Simulation summary

LDA gives a sheet of ZrSSe [P-3m1] (2 layers) a cleaving energy of 0.2 J/m².
PBE gives the (10-10) surface of TaN [P-62m] (11.9 Å film) a calculated bandgap of 0.0 eV. Measurements on bulk TaN (ε, hexagonal, P-62m) find a band gap of 0 eV (a metal, no gap).
PBE predicts that NaCuO [I4/mmm] has a lattice constant a of 8.903 angstrom and a lattice parameter c of 4.746 angstrom. When NaCuO (I4/mmm) is measured, a = 8.87, c = 4.67 Å (diffraction).
PBE predicts that a (111)-oriented surface of fcc indium (8.3-Å-thick slab) has a WF of 3.8 eV. Experimentally, In (phase not stated) has a work function of 4.12 eV (polycrystal or average over low-index faces).
PBE+D3 predicts that a (11$\bar{2}$0)-oriented surface of CdZnO$_2$ [R3m] (10.0-Å-thick slab) has an electron affinity (EA) of 4.9 eV.
PBE gives Fe2O3 [R-3c] (remark: doubtful: it includes the strain energy of another functional's geometry) a formation enthalpy of -1.2 eV per atom. Experimentally, it has a formation enthalpy of -822 kJ/mol, or -1.7 eV/atom (hematite).
PBE0 predicts that a neutral Mo interstitial in WMoS$_4$ [P$\bar{6}$m2] (-3% biaxial strain in the (0001) plane, 24-atom supercell) (remark: doubtful) has a total magnetization of the cell of 0.499 μB and a maximum atom-resolved spin moment of 0.065 μB.
LDA predicts that Ga$_3$NAs$_2$ [P3m1] has a volume per atom of 18 Å^3/atom.
LDA predicts that a (010)-oriented surface of Nb$_2$VSn [Ama2] (7.3-Å-thick slab) (remark: doubtful: it includes the strain energy of another functional's geometry) has a surface energy σ of 2.5 J/m².
PBEsol gives a thin film exposing the (110) face of gallium antimonide (GaSb) (approx. thickness 13 Å, As instead of the outermost Sb) an ionization energy of 4.6 eV.
r2SCAN gives Cu replacing Fe (site 3 of 3) in Fe$_7$Ru [P$\bar{6}$m2] (1 out of 21) (remark: doubtful) a relative variation of the volume per atom of 20.60 %.
PBE gives In replacing Si (10-fold site) in RuPdSi$_4$ [R$\bar{3}$m] (1 out of 16) a lattice constant a of 4.118 angstrom, a lattice parameter c of 19.79 angstrom, a mean distance between the dopant and its 10 nearest neighbours of 2.798 angstrom and a relative variation of the volume per atom of 2.878 %.